DFT results

[r²SCAN+D4] phase II phosphorus pentachloride: V/N = 26.3 Å3/atom
[a learned potential, on a structure that the potential relaxed and DFT didn't] Co4Be (Ibam): volume after relaxation with a machine-learning interatomic potential instead of DFT = 10.14 Å3/atom, MLIP formation energy (MLIP-relaxed structure, no DFT relaxation) = 0.007 eV atom⁻¹, MLIP energy above competing phases (MLIP-relaxed structure, no DFT relaxation) = 118 meV/atom
[r2SCAN meta-GGA] half-Heusler FeTiTe: bulk modulus B = 157 GPa
[r2SCAN meta-GGA] Hf5Ir11Pd2Pt2 (#123): calculated density = 19.37 g/cm3, cohesive energy of the solid = 7.38 eV atom⁻¹, density of states at the Fermi level = 0.63 per eV per atom
[r²SCAN+rVV10] ThGeF8 (#8): calculated density = 5.11 g/cm3, cohesive energy of the solid = 5.25 eV atom⁻¹
[DD-r²SCANH with spin-orbit coupling] HgCrO4 (mercuric chromate) (#63): minimum direct energy gap less the fundamental gap with the dielectric-dependent hybrid DD-r²SCANH = 0.00 eV
[r2SCAN meta-GGA] Th2Mn2I (#63): V/N = 27.3 Å3/atom
[r²SCAN+U+rVV10] W2Br3Cl3 (Pmmn): calculated density = 5.36 g/cm3, E_hull (compound itself excluded from the hull) = 22 meV/atom
[r2SCAN meta-GGA] Cu3Au-type ScPt3: ΔEf = -1.12 eV atom⁻¹; vs expt.: formation enthalpy = -380 kJ/mol
[DFT (PBE)] Si2ON2 (disilicon dinitride oxide) (#61): V/N = 11.8 Å3/atom; vs expt.: Si2ON2 (Cmc21): volume = 11.82 Å³/atom (diffraction)
[r²SCAN+U] CuNi3MnO5 (#8): maximum local magnetic moment = 4.20 μ_B, μ0M = 0.72 T, energetic preference for ferromagnetism over the lowest-lying alternative ordering = -35 meV per magnetic atom
[r2SCAN meta-GGA] ReRu (#51): calculated density = 16.97 g/cm3, E_hull (compound itself excluded from the hull) = -19 meV/atom, cohesive energy of the solid = 7.02 eV atom⁻¹, density of states at the Fermi level = 0.73 per eV per atom
[HSE06 hybrid DFT] K4CdP2 (#166): ΔEf = -0.39 eV atom⁻¹
[HSE06 hybrid DFT] Rb5CuO2S (#123): calculated direct gap Eg^dir = 2.38 eV
[HSEsol] CsTlI2 (#225): calculated direct gap Eg^dir = 3.80 eV, calculated band-gap energy (incl. SOC) = 3.15 eV, calculated density = 6.05 g/cm3, E_hull (compound itself excluded from the hull) = 33 meV/atom
[r²SCAN+U+V (U and V by linear response)] Co2TeO6 (P42/mnm), element: Co: largest atomic magnetic moment from r²SCAN+U+V = 0.00 μ_B
[r2SCAN meta-GGA] Ba2InBSe5 (#6): calculated VBM–CBM gap = 2.05 eV
[r2SCAN meta-GGA] Hf3Ta2Ir3C (#193): calculated density = 16.86 g/cm3, cohesive energy of the solid = 7.96 eV atom⁻¹, density of states at the Fermi level = 0.73 per eV per atom
[r²SCAN+U] CrWF6 (#148): maximum local magnetic moment = 2.36 μ_B, μ0M = 0.00 T, energetic preference for ferromagnetism over the lowest-lying alternative ordering = -3.6 meV per magnetic atom
[r²SCAN+rVV10] Rb3Sb2Br9 (#164): calculated density = 4.07 g/cm3, E_hull (compound itself excluded from the hull) = 14 meV/atom, cohesive energy of the solid = 2.80 eV atom⁻¹
[PBEsol+DMFT at 1200 K] double perovskite La2NiRuO6, double counting: following, kelvin: 1200: magnetic-ion contribution to the states at the poorer edge of the DMFT gap (0 if there is no gap or a wide band sets it) = 73 %
[HSE06 hybrid DFT] Ba4XeF14 (#87): ΔEf = -2.65 eV atom⁻¹
[r2SCAN meta-GGA] Cu3CdTi4O12 (#204): ΔEf = -2.33 eV atom⁻¹
[HSE06 hybrid DFT] Na3ReO5 (#152): calculated VBM–CBM gap = 4.09 eV